Computed values

Ag₃CuNi₂ [Amm2, No. 38] was studied in PBE, where its cell volume per atom equals 14.6 Å³/atom.
Within LDA, the neutral point defect Mg_Zn in ZnMg₂O₃ [P-3m1, No. 164] (biaxially strained by +1.2% in the (0001) plane ({111} in cubic notation), cell of 24 atoms) is found to have a theoretical max. energy gap near EF of 3.477 eV and a theoretical highest occupied to lowest unoccupied eigenvalue gap of 3.477 eV.
The point defect Sb_S (next to 3 Hg and 1 Zn) in ordered Cd₀.₂₅Hg₀.₂₅Zn₀.₅S [R3m, No. 160] (1 out of 16) was studied in WC (remark: doubtful: the moment doesn't fit the electron count, so bands are partly filled on this k-mesh), where its net magnetic moment of the simulation cell (spin only) equals 0.557 μ_B and its max. atomic spin moment ms equals 0.103 μ_B.
Within PBEsol, the (11-20) facet of TaTiC₂ [R-3m, No. 166] (film thickness 7.7 Å) is found to have a γ_surf of 3.84 J/m2.
The (010) facet of ordered Mg₀.₈Zn₀.₂O [Immm, No. 71] (film thickness 8.4 Å) was studied in PBE+D4+U, where its theoretical electronic band gap equals 3.05 eV.
Within PBE, the (100) facet of LaSi₂NbO₈ [I-4m2, No. 119] (film thickness 6.9 Å) (remark: doubtful: it includes the strain energy of another functional's geometry) is found to have a γ_surf of 0.34 J/m2.
Within PET-OMAD-S (machine-learned potential), TaTiGe₂Si₂ [C2, No. 5] is found to have a lowest q = 0 optical phonon frequency ν_opt (minus sign if imaginary) of 119.1 cm-1.
Within r²SCAN, Au [Im-3m] is found to have a cell volume per atom of 17.6 Å³/atom. Measurements on Au (Fm-3m) find a volume of 16.96 Å³/atom (diffraction).
The (100) facet of stishovite (SiO₂) [P4₂/mnm, No. 136] (film thickness 6.3 Å) was studied in LDA (remark: doubtful: it includes the strain energy of another functional's geometry), where its γ_surf equals 1.80 J/m2. In experiments on SiO2 (phase not stated), the mean surface energy is 0.287 J/m² (surface free energy in vacuo).
Within LDA, a free-standing 2D crystal of HfSSe [P3m1, No. 156] (1-layer-thick film) is found to have a theoretical minimum direct band gap of 1.433 eV.
Within r²SCAN, the (11-20) surface of InGaAsSb [R3m] (6.5 Å film) is found to have an E_vac − E_VBM of 4.99 eV.
Within PBE, the (100) facet of BiSi₂NbO₈ [I-4m2, No. 119] (film thickness 6.9 Å) is found to have a γ_surf of 0.40 J/m2.